{"compound": "K2Na2OSe", "space_group": "#99", "system": "+1.6% (100) biaxial strain", "method": "vdW-DF-cx", "calculated band gap [eV]": 1.72}
{"compound": "SnO", "space_group": "Pmn21", "system": "+1.5% shear strain between [100] and [010]", "method": "HSE06", "calculated band gap [eV]": 2.08, "measured": "unstrained SnO (P4/nmm): band gap 0.7 eV (indirect, optical absorption)"}
{"compound": "ScBiSe2Cl2", "space_group": "#8", "method": "DD-r²SCANH+SOC", "calculated band gap [eV]": 2.74}
{"compound": "Cd3SSeTe", "space_group": "#44", "method": "r²SCAN0", "calculated band gap [eV]": 2.29}
{"compound": "Al2SnSe", "space_group": "I-42d", "system": "+3% biaxial strain in the (110) plane", "method": "HSE06", "calculated band gap [eV]": 1.17}
{"compound": "ZrPtNiZn", "space_group": "#44", "method": "HSE06", "calculated band gap [eV]": 0.00}
{"compound": "InSe", "space_group": "C2/m", "system": "-1.5% biaxial strain in the (100) plane", "method": "HSE06+D3", "calculated band gap [eV]": 2.04, "measured": "unstrained InSe (phase not stated): band gap 1.3 eV (298 K, direct, bulk)"}
{"compound": "MnSi2", "space_group": "#225", "method": "r2SCAN", "calculated band gap [eV]": 0.00}
{"compound": "alpha-cristobalite GeO2", "system": "+2% (110) biaxial strain", "method": "rMGGAC", "calculated band gap [eV]": 4.51, "measured": "unstrained GeO2 (rutile, P42/mnm): band gap 4.6 eV"}
{"compound": "Cs2Se", "space_group": "Fm-3m", "method": "WC", "calculated band gap [eV]": 2.05}
{"compound": "SnSi7", "space_group": "R3", "method": "r2SCAN", "calculated band gap [eV]": 0.00}
{"compound": "SrMg4S5", "space_group": "C2/m", "method": "BLYP", "calculated band gap [eV]": 3.17}
{"compound": "BaSb", "space_group": "#12", "method": "LDA", "calculated band gap [eV]": 0.00}
{"compound": "SrGeSb2O8", "space_group": "#12", "method": "CAM-B3LYP", "calculated band gap [eV]": 6.69}
{"compound": "Al5As4Sb", "space_group": "#44", "method": "HSE06", "calculated band gap [eV]": 1.54}
{"compound": "Al3PAs2", "space_group": "Imm2", "method": "B3LYP", "calculated band gap [eV]": 2.78}
{"compound": "Ca2H3Cl", "space_group": "P-3m1", "method": "DD-RSH-CAM", "calculated band gap [eV]": 3.49}
{"compound": "In4GaAs5", "space_group": "#44", "system": "-3% uniaxial strain parallel to [100]", "method": "HSE12s", "calculated band gap [eV]": 0.48, "measured": "In0.8Ga0.2As (alloy, zinc blende, F-43m): band gap 0.51 eV (film, 300 K, photoluminescence)"}
{"compound": "MgCdSSe", "space_group": "#25", "system": "biaxially strained by +1.6% in the (010) plane, cell otherwise fixed", "method": "DD-RSH-CAM", "calculated band gap [eV]": 3.05}
{"compound": "Ag2Al2STeSe2", "space_group": "C2", "method": "PBEsol+D3(BJ)", "calculated band gap [eV]": 1.17}
{"compound": "CsAcTeSe", "space_group": "#160", "system": "uniaxially strained by +1% along [11-20], zero transverse strain", "method": "HISS", "calculated band gap [eV]": 2.97}
{"compound": "Sn2S3Se", "space_group": "#46", "method": "LDA+SOC", "calculated band gap [eV]": 0.68}
{"compound": "BaCo2F6", "space_group": "P-31m", "method": "LDA+U", "calculated band gap [eV]": 2.96}
{"compound": "YNi2B2", "space_group": "#15", "method": "HSE06", "calculated band gap [eV]": 0.00}